Simulation summary

Calculations on SrSi in Cmcm (lattice fixed to that of BaSi) with PBEsol yield an average distance from each atom to its closest neighbor of 2.921 Å and an average nearest-neighbor distance at the 15-coordinate Sr site of 3.756 Å.

Calculations on SnSiO4 in I-4 with LDA (remark: doubtful) yield a harmonic mean of the directional hole effective masses of 4.597 m₀.

Calculations on Al2Ta in P6/mmm with PET-OMAD-S (machine-learned potential) yield a shear modulus (VRH average) of 56.67 GPa, a VRH Young's modulus of 149.6 GPa, an elastic stiffness c11 of 191.8 GPa, an elastic stiffness c12 of 117.7 GPa, an elastic stiffness c13 of 87.50 GPa and an elastic stiffness c33 of 280.0 GPa.

Calculations on Ge3Si in P-4m2 (-3% (001) biaxial strain) with vdW-DF-cx yield an energy relative to the unstrained structure of 17.82 meV/atom and a mean in-plane stress σ_∥ (positive = tensile) of -4.378 GPa.

With PET-MAD-S 1.6 (machine-learned potential), we obtain for ZnBeS2 in P3m1 a lowest zone-centre optic mode frequency (negative when imaginary) of 112.3 1/cm.

With r2SCAN, we obtain for WTaSi4 in Cmmm an E_form of -0.3 eV per atom.

Experimentally, CaSi (Cmcm) has a volume of 24.22 Å³/atom (diffraction). Calculations on CrB-type CaSi with r2SCAN yield a mean atomic volume of 24 Å3/atom.

With PBEsol, we obtain for InTlS2 in I4/mcm (remark: without LO-TO splitting) a maximum zone-center phonon frequency (no LO-TO splitting) of 330 1/cm.

In the lab, CoTi2 (Fd-3m) shows a volume of 12.70 Å³/atom (diffraction). Calculations on CoTi2 in Fm-3m with PBEsol yield a mean atomic volume of 16 Å3/atom.

As measured, unstrained ZnTe (F-43m) has a volume of 28.08 Å³/atom (diffraction). Calculations on zincblende ZnTe (-2.4% (001) biaxial strain) with PET-MAD-S 1.6+D3(BJ) (machine-learned potential) yield a mean atomic volume of 27 Å3/atom.

With PBE, we obtain for Ca2SrNSb in P4/mmm a bulk modulus K of 53 GPa.

With GW (G₀W₀@PBE), we obtain for MgNaAs in P4/nmm (-2% (001) biaxial strain) a calculated electronic band gap of 1.9 eV.

As measured, ZnGeN2 (Pna21) has a highest zone-centre phonon of 785.9 cm⁻¹ (single crystal, polarized micro-Raman). Calculations on ZnGeN2 in R-3m with PBE+D3(BJ) (remark: without LO-TO splitting) yield a maximum zone-center phonon frequency (no LO-TO splitting) of 619 1/cm.

Calculations on CuAu-ordered AlGaAs2 in P-4m2 with SCAN yield a mean atomic volume of 23 Å3/atom.

Calculations on AgPN2 in I-42d with PBEsol yield an elastic stiffness c13 of 165.8 GPa, an elastic stiffness c33 of 274.1 GPa, an elastic stiffness c44 of 105.1 GPa, a Hill-averaged Poisson ratio of 0.317, a polycrystalline P-wave velocity of 6.994 km s⁻¹ and a S-wave velocity of the polycrystalline material of 3.621 km s⁻¹.

With PET-OMAD-S (machine-learned potential), we obtain for zinc-blende BP in F-43m (+1% uniaxial strain along [111]) an energy relative to the unstrained structure of 1.213 meV/atom and a uniaxial stress σ (positive in tension) of 3.419 GPa.

As measured, unstrained CaS (Fm-3m) has a volume of 23.03 Å³/atom (diffraction). With PET-OMAD-S+D3(BJ) (machine-learned potential), we obtain for rock-salt CaS in Fm-3m (+1.5% biaxial strain in the (001) plane) a mean atomic volume of 22 Å3/atom.

With PBE, we obtain for rocksalt NaCl in Fm-3m (external pressure of 8 GPa) a harmonic mean of the directional hole effective masses of 1.107 m₀.

With PBEsol, we obtain for TiZrSi in R3m a calculated electronic band gap of 0.0 eV.

With vdW-DF-cx, we obtain for Li2AgAu in Fm-3m a bulk modulus K of 58 GPa.

With PBEsol, we obtain for AuIr in P-6m2 a mean atomic volume of 16 Å3/atom.

Calculations on MoTiC in I-4m2 with r2SCAN yield a lowest zone-centre optic mode frequency (negative when imaginary) of 155.4 1/cm.

With RPBE, we obtain for ε-HfH2 (+0.8% (001) biaxial strain) a N(E) within ~0.2 eV of E_F of 0.177 states/eV per atom, an avg. Fermi velocity v_F of 4.850 10⁵ m/s, an energy relative to the unstrained structure of 0.368 meV/atom and a mean in-plane stress σ_∥ (positive = tensile) of 1.366 GPa.

With PET-OMAD-S+D3(BJ) (machine-learned potential), we obtain for AlGa2NAs2 in I-4m2 a bulk modulus K of 95 GPa.

With LDA, we obtain for body-centered tetragonal In (+1.5% (001) biaxial strain) a resistivity–mean free path product in the basal plane of 7.019 10⁻¹⁶ Ω m² and a ρλ along the c-axis of 7.549 10⁻¹⁶ Ω m².

Measurements on unstrained LaAlGe (I41md) find a band gap of 0 eV (a metal, no gap). Calculations on LaAlGe in I41md (+1.2% biaxial strain in the (001) plane) with PBEsol yield a calculated electronic band gap of 0.0 eV.

Calculations on GaBP2 in P3m1 with PBEsol (remark: doubtful: the gap is so narrow that the bands may be inverted) yield an electron effective mass m* of 0.32 m₀.

Calculations on CuMgO2 in P-4m2 with LDA yield a calculated electronic band gap of 0.0 eV.

Calculations on Ru2NbTa in P4/mmm with PBEsol yield a N(E) within ~0.2 eV of E_F of 0.874 states/eV per atom, an avg. Fermi velocity v_F of 3.960 10⁵ m/s, a shear modulus (VRH average) of 88.33 GPa, a VRH Young's modulus of 237.6 GPa, an elastic stiffness c11 of 422.9 GPa and an elastic stiffness c12 of 151.4 GPa.

When MgCuAs (P4/nmm) is measured, the volume is 16.31 Å³/atom (diffraction). Calculations on MgCuAs in P4/nmm with revTPSS yield a mean atomic volume of 17 Å3/atom.

Calculations on Pt2CuAl in P4/mmm with EAM (force field) (remark: doubtful: it relaxed to a cell whose proportions differ from the given one's by over 8%) yield a lowest zone-centre optic mode frequency (negative when imaginary) of 103.2 1/cm.

Calculations on MoSi3C4 in P3m1 with SCAN (remark: doubtful: it includes the strain energy of another functional's geometry) yield an E_form of 0.0 eV per atom.